[PET-OMat-S+D3(BJ) (machine-learned potential)] ordered WS0.5Se1.5 [P3m1]: V/N = 19.4 Å³ per atom
[PBE] KLiAu2S2 [Amm2], (001) in-plane biaxial strain of -0.8%: V/N = 26.4 Å³ per atom
[PBEsol] TaCrAlC [P-3m1]: V/N = 12.6 Å³ per atom
[rev-vdW-DF2] Ga3B3N4P2 [P3m1]: V/N = 11.9 Å³ per atom
[SevenNet-0 (machine-learned potential)] HfGeO4 [C2/m]: V/N = 13.1 Å³ per atom [experiment: HfGeO4 (I41/a): volume = 10.34 Å³/atom (diffraction)]
[SevenNet-0 (machine-learned potential)] Ta6Mo [C2/m], uniaxial strain ε = +1% along [010]: V/N = 17.9 Å³ per atom
[PBEsol] HfSi3O8 [Fmm2]: V/N = 20.4 Å³ per atom
[PBEsol] W3TaGeSi7 [Cm]: V/N = 13.8 Å³ per atom
[SevenNet-l3i5 (machine-learned potential)] CuPt-ordered GaAlAs2 [R3m]: V/N = 23.7 Å³ per atom
[r2SCAN] Cs2AlGaS4 [C2], (001) in-plane biaxial strain of +2.4%: V/N = 32.6 Å³ per atom
[r2SCAN] Ca3BN2Br3 [R32], (0001) in-plane biaxial strain of +3%: V/N = 25.7 Å³ per atom
[PBE+U] VB2O4F [P32]: V/N = 8.7 Å³ per atom